First-principles data

## InBAsSb in R3m
PBE results
lowest optical phonon at the zone centre (negative if imaginary): 51.94 cm⁻¹

## Cu2InAlO4 in P2/m
r2SCAN results
formation energy: -1.8 eV per atom

## CaF2-type PtGa2
vdW-DF-cx results
remark: without LO-TO splitting
highest zone-center phonon: 171 cm⁻¹

## magnesium germanium nitride in P3m1
PBE+D3(BJ) results
calculated smallest direct gap: 0.327 eV
lab value: MgGeN2 (Pna21): band gap 4.28 eV (film, optical transmittance)

## Ca2MgH4P2O10 in P-1, (001) plane strained biaxially by +2%, remaining dimensions unchanged
vdW-DF-C09 results
calculated band gap: 5.3 eV

## Ru3Ir2Co in C2/m, -1% equibiaxial strain in (100)
PBEsol results
volume: 13 Å³ per atom

## GeSi7 in Pmm2
GFN1-xTB (tight binding) results
electron effective mass: 0.35 electron masses

## ilmenite-type MnNiO3, (11-20) plane strained biaxially by -2.4%, remaining dimensions unchanged
PBEsol results
largest spin moment on one atom: 2.350 μB
energy relative to the unstrained cell: 17.89 meV/atom
mean in-plane stress, positive in tension: -13.38 GPa
lab value: unstrained MnNiO3 (R-3): ordered moment 2.2 μB (for Mn, neutron diffraction)

## LaRh3B in Pm-3m, +2.25% uniaxial strain along [001]
WC results
remark: without LO-TO splitting
highest zone-center phonon: 509 cm⁻¹

## GeSi2 in P-3m1, uniaxially strained by +1.2% along [1-100]
GW (G0W0@PBE) results
remark: doubtful: the k-points may have missed a band edge, or a crossing of bands
calculated band gap: 0.9 eV

## Ho4CoCd in F-43m
PBE results
lattice constant a: 13.36 Å

## PZT 50/50 in Imm2, [010]–[001] shear strain: +1.5%
PBE results
mean distance to the nearest neighbour: 2.048 Å
shortest distance from Zr to its first shell of neighbours: 2.007 Å
longest distance from Zr to its first shell of neighbours: 2.270 Å

## Pb4SSe3 in Pmm2
HSE06@PBE results
calculated band gap: 0.6 eV

## Pb2SbVO6 in Pmm2
HSE06 results
largest spin moment on one atom: 1.271 μB

## ScInN2 in R-3m, uniaxially strained by +2.4% along [1-100]
PBE results
lowest optical phonon at the zone centre (negative if imaginary): 113.0 cm⁻¹
mean electronic relative permittivity: 9.373

## SiGe in Pmm2
PBE0@PBE results
calculated band gap: 1.6 eV
lab value: Si0.5Ge0.5 (alloy, amorphous): optical gap 1.43 eV (film, hydrogenated a-Si,Ge:H, about 50 at.% Ge, magnetron sputtered, Tauc plot)